Simulation summary

Within DFT-LDA, CoNi<sub>2</sub>Sn<sub>6</sub> in #164 (remark: doubtful: it includes the strain energy of another functional's geometry) is found to have an energy of formation of -0.12 eV per atom.
Within r2SCAN meta-GGA, GeHf<sub>2</sub>N<sub>4</sub> in #160 (remark: doubtful: it includes the strain energy of another functional's geometry) is found to have an energy of formation of -1.13 eV per atom.
Within PBE+rVV10L, TaPtS4 in P2/m (remark: doubtful: it includes the strain energy of another functional's geometry) is found to have an energy of formation of -0.63 eV per atom.
SnZnS<sub>2</sub> in #99 was studied in DFT-LDA (remark: doubtful: it includes the strain energy of another functional's geometry), where its energy of formation equals -0.36 eV per atom.
Within DFT (PBEsol), GeBi<sub>2</sub>Se<sub>2</sub>Te<sub>2</sub> in #166 is found to have an energy of formation of -0.04 eV per atom.
Within TPSS, SnSiO<sub>4</sub> in #7 is found to have an energy of formation of -2.15 eV per atom.
Within revPBE, ZrTi<sub>2</sub>CoSi<sub>4</sub> in #6 is found to have an energy of formation of -0.55 eV per atom.
GeCr<sub>2</sub>O<sub>4</sub> in #227 was studied in r2SCAN meta-GGA (remark: not the ground state; doubtful: it includes the strain energy of another functional's geometry), where its energy of formation equals -1.90 eV per atom.
BaAu<sub>4</sub>Sb<sub>2</sub> in #166 was studied in MACE-MPA-0 (machine-learned potential), where its energy of formation equals -0.35 eV per atom.
Within r2SCAN meta-GGA, W2SeTe3 in P-3m1 (remark: doubtful: it includes the strain energy of another functional's geometry) is found to have an energy of formation of -0.17 eV per atom.
Within DFT-LDA, Fe3Si in Fm-3m (remark: doubtful: it includes the strain energy of another functional's geometry) is found to have an energy of formation of -0.37 eV per atom. In the lab, Fe3Si (Fm-3m) shows a formation enthalpy of -103 kJ/mol (at 298 K, by metal solution calorimetry).
Within DFT (PBE), Sr<sub>2</sub>BiAsO<sub>6</sub> in #87 is found to have an energy of formation of -1.89 eV per atom.
Within optB88-vdW, NbSiC<sub>2</sub> in #186 (remark: doubtful: it includes the strain energy of another functional's geometry) is found to have an energy of formation of 0.06 eV per atom.
Within revPBE, TiBiSc2O6 in R3 (remark: doubtful: it includes the strain energy of another functional's geometry) is found to have an energy of formation of -2.54 eV per atom.
Within PET-OMAD-S (machine-learned potential), ε-gallium telluride (remark: doubtful: it includes the strain energy of another functional's geometry) is found to have an energy of formation of -0.31 eV per atom. As measured, GaTe (C2/m) has a formation enthalpy of -78 kJ/mol (298 K, calorimetry).
Within r2SCAN meta-GGA, LaIr3B2 in P6/mmm is found to have an energy of formation of -0.72 eV per atom.